First-principles data

crystal, symmetry, case, theory, volume [A^3/atom], lab value
Sc₂CuAl₃ intermetallic, R3̄m, -, DFT (r2SCAN), 17.0, -
strontium lead copper oxide (SrPbCu₂O₄), I4mm, -, DFT (r2SCAN), 13.6, -
Cs₃NiO₆, P1̄, -, r2SCAN+U, 23.0, -
ruthenium phosphide (Ru₂P), Pnma, -, DFT (r2SCAN), 13.1, volume 13.09 Å³/atom (diffraction)
cesium zinc phosphide (CsZn₄P₃), P4/mmm, -, HSEsol, 20.9, "volume 21.56 Å³/atom (200 K, diffraction)"
rubidium copper iron oxide (Rb₂CuFeO₄), I4̄, -, DFT-PBE, 16.9, -
CdO₇P₂Rb₂, P2₁/c, -, r2SCAN+rVV10, 17.0, -
Li2SrGeO4, I-42m, -, DFT (r2SCAN), 11.7, -
ordered K₀.₅Na₀.₅FeO₂, Pc, -, DFT-PBE, 15.6, -
TlScZrS4, C2/m, -, r2SCAN+rVV10, 23.6, -
Cs3AlF6, Fm-3m, -, DFT-PBE, 20.9, volume 20.26 Å³/atom (diffraction)
Cl₄H₄N₄, P1̄, -, r2SCAN+rVV10, 15.7, -
AcCuSe2, P21/c, -, DFT (r2SCAN), 25.1, -
KOs₂In₉ intermetallic, P6/mmm, -, DFT (r2SCAN), 24.7, -
manganese tungsten fluoride (Mn₂WF₇), C2/m, -, r2SCAN+U, 15.5, -
Li₃Mg₃Cu intermetallic, R3m, -, DFT (r2SCAN), 18.4, -
RbTlW2O8, P-3m1, -, hybrid DFT (HSE06), 20.1, -
sodium titanium vanadium oxide (NaTi₂VO₆), Amm2, -, DFT (r2SCAN), 12.3, -
Tl2Ta4O11, R32, no spin, DFT-PBE, 13.0, -
titanium niobium selenide (TiNbSe₄), R3m, -, r2SCAN+rVV10, 22.2, -
MgBeI4, P-42c, -, r2SCAN+rVV10, 36.5, -
BaBiKO₆W, F4̄3m, -, DFT (r2SCAN), 15.3, -
cubic perovskite CsF₃Hg, Pm3̄m, -, HSEsol, 18.8, volume 19.09 Å³/atom (diffraction)
Cl₄F₂K₂Os, I4/mmm, -, r2SCAN+rVV10, 22.5, -